We ran PET-OMat-S (machine-learned potential) on monoclinic TiWAl$_{6}$ in No. 12 and found that its average volume per atom is 15.4 Å³ per atom.

As measured, Cs2O (R-3m) has a volume of 33.10 Å³/atom (diffraction). When rhombohedral Cs$_{2}$O in No. 166 is calculated with vdW-DF2 (remark: doubtful: it relaxed to a cell whose proportions differ from the given one's by over 8%), the average volume per atom is 35.9 Å³ per atom.

We ran PBE+U on GdCo2Ga3 in Cmcm and found that its average volume per atom is 16.1 Å³ per atom.

When Se (P3121) is measured, the volume is 26.10 Å³/atom (diffraction). We ran PBEsol on trigonal Se (remark: doubtful: it relaxed to a cell whose proportions differ from the given one's by over 8%) and found that its average volume per atom is 24.0 Å³ per atom.

When cubic SnS$_{2}$ in No. 227 ([110] axis strained uniaxially by -1%) is calculated with PBEsol, the average volume per atom is 23.0 Å³ per atom.

We ran PBEsol on In3Ga2AlP6 in Cm (+1% uniaxial strain along [100]) and found that its average volume per atom is 22.9 Å³ per atom.

We ran PET-OMat-S (machine-learned potential) on CaMnO3 in I4/mcm and found that its average volume per atom is 10.8 Å³ per atom.

When orthorhombic CsMnAlF$_{6}$ in No. 74 is calculated with PBE+U, the average volume per atom is 15.9 Å³ per atom.

When orthorhombic Co$_{2}$Al$_{13}$Cd in No. 38 (+0.5% biaxial strain parallel to (001)) is calculated with CHGNet 0.3.0 (machine-learned potential) (remark: doubtful: it relaxed to a cell whose proportions differ from the given one's by over 8%), the average volume per atom is 17.0 Å³ per atom.

When monoclinic In$_{2}$GaPAs$_{2}$ in No. 8 ([001] axis strained uniaxially by -0.5%) is calculated with PBEsol, the average volume per atom is 25.3 Å³ per atom.

We ran PBE on cubic ordered PbTe$_{0.25}$Se$_{0.75}$ in No. 221 ([111] axis strained uniaxially by -2.4%) and found that its average volume per atom is 31.6 Å³ per atom.

When unstrained TaSe2 (P63/mmc) is measured, the volume is 21.75 Å³/atom (diffraction). When 1T-TaSe$_{2}$ in No. 164 (+1% biaxial strain parallel to (0001)) is calculated with rev-vdW-DF2, the average volume per atom is 22.1 Å³ per atom.